{"compound": "CaThRh4", "space_group": "F-43m", "method": "r2SCAN", "shear modulus [GPa]": 54, "Young's modulus of elasticity [GPa]": 145}
{"compound": "cation-ordered orthorhombic ZnTiN2", "method": "r2SCAN+rVV10", "enthalpy of formation [eV atom⁻¹]": -1.11}
{"compound": "Zr2TcAl", "space_group": "Fm-3m", "method": "r2SCAN", "magnetic moment [Bohr magnetons per atom]": 0.00}
{"compound": "Bi7Ta3O18", "space_group": "P1", "system": "interstitial Zn (Zn_i)", "method": "the study of a defect (r2SCAN, against HSE06's band edges)", "E_f(defect) at E_F = (E_V + E_C)/2 for the most favorable chemical potentials [eV]": 0.94, "ΔE_f of the interstitial (E_F at mid-gap, μ of the pure element) [eV]": -0.17}
{"compound": "Cs4MgCl6", "space_group": "R-3c", "method": "TDDFT on the F centre (PBE0, in an embedded cluster)", "band-averaged optical absorption energy of the F centre calculated with TD-DFT [eV]": 2.14, "photon energy hν of the lowest F-centre band component (TDDFT) [eV]": 1.89, "F-centre absorption band splitting by time-dependent density functional theory [eV]": 0.54}
{"compound": "RbK3Li12Si4O16", "space_group": "I4/m", "system": "(100) surface", "method": "r2SCAN", "specific surface energy [J/m²]": 0.83}
{"compound": "AgSn2As3", "space_group": "Cc", "method": "r2SCAN", "ρ_calc [g/cm³]": 5.68, "energy above the convex hull of competing phases [meV/atom]": 10, "cohesive energy (E_coh) [eV atom⁻¹]": 3.04, "electronic density of states at the Fermi level N(E_F) [per eV per atom]": 0.02}
{"compound": "Ba2Mg16Ga", "space_group": "R3m", "system": "interstitial H (H_i)", "method": "r2SCAN", "single-atom hydrogen binding energy in the host [eV]": 0.23, "ΔV_rel(H_i) [Å3]": -0.1, "total magnetic moment of the cell with one extra H atom relative to the pristine cell [Bohr magnetons]": 0.00}
{"compound": "Li4Sn3O8", "space_group": "R-3m", "method": "r2SCAN", "volume per atom [Å^3/atom]": 11.3}
{"compound": "Pd", "space_group": "Fm-3m", "system": "no spin", "method": "r2SCAN", "volume per atom [Å^3/atom]": 14.9, "measured": "Pd (Fm-3m): volume = 14.75 Å³/atom (diffraction)"}
{"compound": "Sc6NpO12", "space_group": "R-3", "method": "r2SCAN", "ρ_calc [g/cm³]": 5.17, "energy above the convex hull of competing phases [meV/atom]": -1, "cohesive energy (E_coh) [eV atom⁻¹]": 6.99}
{"compound": "TiCoGa5", "space_group": "P4/mmm", "system": "(112) surface plane", "method": "r2SCAN", "remark": "on (112), C next to Ga, O to Ga and Ti, at a higher saddle than the lowest, with the bond at 1.73 Å", "CO2 dissociation TS energy (r2SCAN) [eV]": 0.35}
{"compound": "SrTa4O11", "space_group": "P6322", "method": "HSE06", "enthalpy of formation [eV atom⁻¹]": -3.06}
{"compound": "SrPtZn", "space_group": "Cmcm", "method": "r2SCAN", "shear modulus [GPa]": 31, "Young's modulus of elasticity [GPa]": 81}
{"compound": "YCu18Sc17O36", "space_group": "P-3m1", "method": "r2SCANh", "calculated E_gap [eV]": 3.37}
{"compound": "MgZn2Se3", "space_group": "Cc", "method": "r2SCANh", "volume per atom [Å^3/atom]": 23.9}